First-principles data

## L10 AuAg (101) surface, 9.6 Å thick layer
GGA-PBE results
theoretical band gap E_g: 0.0 eV

## GaP (gallium phosphide)
HSE results
theoretical band gap E_g: 2.3 eV
lab value: band gap 2.26 eV (zinc blende, indirect)

## TiSe (titanium monoselenide) (Pnma, no. 62), (001) face, 12.3 Å thick layer
DFT-LDA results
theoretical band gap E_g: 0.0 eV

## SrSO₃ (strontium sulfite) (P2₁/m, no. 11), (010) face, 15.7 Å thick layer
HSE06@PBE results
theoretical band gap E_g: 5.5 eV

## TaNi3 (Pmmn), (100) surface, 8.5 Å film
GGA-PBE results
theoretical band gap E_g: 0.0 eV

## Ga₅P₂As₃ (010) surface (Cm, no. 8), 5.9 Å thick layer
PBEsol+D3 results
theoretical band gap E_g: 0.2 eV
lab value: bulk GaAs0.6P0.4 (alloy, F-43m): band gap 1.91 eV (300 K)

## MgO (magnesium oxide)
HSE06@PBE results
theoretical band gap E_g: 6.2 eV
lab value: band gap 7.8 eV (rock-salt, approximate)

## Sn₂Ge₂SSe₃ (Pm, no. 6), 2D sheet, N = 2 layers
HSE results
remark: doubtful: the step to a band edge, which was taken from another method's bands, may not hold here
theoretical band gap E_g: 0.6 eV

## CaCdF4 (Pmmn)
GLLB-SC results
theoretical band gap E_g: 7.7 eV

## Cs2HfCl6 (Fm-3m)
GGA-PBEsol results
theoretical band gap E_g: 4.1 eV
lab value: optical gap 5.6 eV (powder, photoluminescence excitation maximum of the intrinsic 375 nm emission)

## BiSbSe₂Te (R3m, no. 160), 2D sheet, N = 3 layers
HSE06@PBE results
theoretical band gap E_g: 0.8 eV
lab value: bulk BiSbSe2Te (tetradymite solid solution, R-3m): band gap 0.3 eV (77 K, scanning tunneling spectroscopy)

## BiSbTe₃ (R3m, no. 160), 2D sheet, N = 2 layers
HSE06@PBE results
theoretical band gap E_g: 0.7 eV

## SbNbS₄ (P2/m, no. 10), 2D sheet, 1-layer
PBE+D3(BJ) results
theoretical band gap E_g: 0.0 eV

## BiSbNb₂Cl₁₆ (C2, no. 5)
HSE06@PBE results
theoretical band gap E_g: 2.7 eV

## B1 lithium chloride (001) surface, 5.1 Å thick layer
HSEsol results
theoretical band gap E_g: 7.0 eV
lab value: bulk LiCl (rock salt, Fm-3m): band gap 9.4 eV (mostly low-temperature values)

## CsCl-type AlSc (110) surface, 21.3 Å thick layer
GGA-PBEsol results
theoretical band gap E_g: 0.0 eV